## tetragonal Fe<sub>3</sub>Si (No. 123), (111) surface plane
r2SCAN results
surface energy: 2.14 J m⁻²

## monoclinic Hf<sub>2</sub>TiN<sub>2</sub> (No. 12)
r2SCAN results
superconducting gap variation over the Fermi surface (r2SCAN): 84 %
r2SCAN superconducting coherence length in the clean limit: 491 nm
clean-limit London penetration depth (r2SCAN): 70 nm
r2SCAN-calculated λ × mean-squared phonon energy: 632 meV²
logarithmic average phonon frequency ω<sub>log</sub> in r2SCAN: 25.3 meV

## B2 ZrIr
r2SCAN results
spin polarization of the current (negative for minority spin): 0.00 %
smallest principal plasma frequency: 7.50 eV
largest principal plasma frequency: 7.50 eV
ρ × λ: 6.0 10⁻¹⁶ Ω m²
(ρλ)_min (best transport axis): 6.0 10⁻¹⁶ Ω m²
worst-axis ρλ product: 6.0 10⁻¹⁶ Ω m²

## orthorhombic Mg<sub>2</sub>AsN<sub>3</sub> (No. 36)
phonons at Γ and the response to a field (r2SCAN) results
DC dielectric constant specified in the AMSET settings: 8.6
effective energy of the polar optical phonons: 89 meV

## tetragonal Ag<sub>2</sub>PSe<sub>4</sub> (No. 121)
r2SCAN results
formation energy per atom: -0.09 eV per atom

## orthorhombic Ti<sub>3</sub>SnO<sub>8</sub> (No. 71)
r2SCAN+rVV10 results
K<sub>0</sub>: 233 GPa

## tetragonal Ga<sub>2</sub>GeS (No. 122)
r2SCAN results
volumetric mass density: 4.59 g/cc
decomposition energy ΔE<sub>d</sub> (compound minus competing phases): 8 meV/atom

## tetragonal Ag<sub>2</sub>InGaSe<sub>4</sub> (No. 82)
HSE06+D3 results
formation energy per atom: -0.51 eV per atom

## cubic LiLa<sub>3</sub>Se<sub>4</sub> (No. 221)
r2SCAN+rVV10, for the best-conducting or the mean polarisation results
remark: above a zero of ε1 at 1.63 eV that is too damped to count
energy of the lowest-lying plasmon mode for the most conducting or the mean polarization: 10.78 eV

## anti-K2NiF4-type Ca<sub>4</sub>Bi<sub>2</sub>O
AMSET without the carriers' screening of phonons (r2SCAN's bands fitted to HSE06's, with spin-orbit coupling) results
p-type carrier mobility at 600 K computed with AMSET: 31 cm2/V·s
(S²σ)_max for hole doping (AMSET, T = 600 K): 6.1 μW/(cm K²)
Seebeck coefficient calculated with AMSET at 600 K and a hole concentration of 10¹⁹ cm⁻³: 281 μV K⁻¹
peak p-type ZT at 600 K with an assumed lattice thermal conductivity: 0.28
AMSET-calculated p-type mobility at 600 K along the axis with the second-highest mobility: 35 cm2/V·s
Fröhlich scattering rate for holes in the pristine material at 600 K: 178.4 per ps

## monoclinic Mn<sub>2</sub>CrI<sub>4</sub>Br<sub>2</sub> (No. 12)
r2SCAN results
computed energy band gap: 0.75 eV

## Ho5CuS4 (C2/m)
Boltzmann equation in the hybrid HSE06 results
remark: without scattering by electrons; metallic, and in good metals electrons carry most of the heat; the lattice part leaves out scattering by electrons, so may be too high
ratio of κ<sub>L</sub> along the most conductive direction to that along the least conductive at room temperature (Boltzmann transport, HSE06): 1.24
smallest eigenvalue of κ<sub>lat</sub> (HSE06, phonon BTE, T = 300 K): 10.87 W/m-K
HSE06 lattice thermal conductivity κ<sub>lat</sub> at room temperature, averaged over x, y and z: 12.06 W/m-K

## kagome FeSn (No. 191)
r2SCAN results
volume: 18.4 Å³/atom
measured: volume 18.15 Å³/atom (diffraction)

## γ-In2S3 (P-3m1)
HSE06+D3 results
volume: 21.7 Å³/atom
measured: In2S3 (R-3c): volume 21.83 Å³/atom (diffraction)

## rhombohedral Bi<sub>3</sub>Sb (No. 160)
r2SCAN+rVV10, at 300 K with vibrations results
vibrationally corrected r²SCAN volume at room temperature: 34.70 Å³/atom

## monoclinic ZnTeO<sub>4</sub> (No. 14)
r2SCAN+rVV10 results
formation energy per atom: -1.32 eV per atom

## Ba5SbI4 (I4/m)
r2SCAN results
spin polarization of the current (negative for minority spin): 0.00 %
smallest principal plasma frequency: 3.26 eV
largest principal plasma frequency: 3.83 eV
ρ × λ: 26.0 10⁻¹⁶ Ω m²
(ρλ)_min (best transport axis): 21.5 10⁻¹⁶ Ω m²
worst-axis ρλ product: 29.1 10⁻¹⁶ Ω m²

## rhombohedral SrBi<sub>2</sub>Te<sub>4</sub> (No. 166)
PBEsol results
shear modulus μ: 20 GPa
E-modulus: 49 GPa

## orthorhombic HoPt (No. 62)
r2SCAN results
intrinsic resistivity at 300 K: 20.2 μΩ-cm

## rhombohedral Sc<sub>2</sub>InS (No. 166)
r2SCAN results
electrical resistivity of a square nanowire 8 nm wide at room temperature (r2SCAN, with any SOC correction): 40.7 μΩ-cm
electron Drude lifetime τ<sub>D</sub> at room temperature from r2SCAN, with spin–orbit correction if any: 12.2 fs
phonon-limited electrical resistivity at 77 K from the Ziman formula: 4.70 μΩ-cm
Drude plasma energy at the r2SCAN level, with any correction for the spin-orbit interaction: 3.77 eV
temperature coefficient of the phonon-limited resistivity at room temperature (r2SCAN, with any spin-orbit correction): 0.366 % per K
resistivity along the most resistive direction divided by that along the least resistive (r²SCAN, any spin-orbit correction included): 1.52

## orthorhombic Sc<sub>2</sub>CuSi<sub>3</sub> (No. 69)
Meep, on r2SCAN results
WGP ER (λ = 193 nm): 20.0 dB
transmittance of the wire-grid polariser at a wavelength of 193 nm: 34 %

## SrIn2 (P63/mmc), (10-13) surface
r2SCAN+rVV10 results
surface energy: 0.90 J m⁻²

## tetragonal Y<sub>3</sub>Ag<sub>2</sub> (No. 127), no spin
r2SCAN+rVV10 results
volume: 26.1 Å³/atom

## HfSe2S (P21/m)
HSE06 results
computed energy band gap: 1.30 eV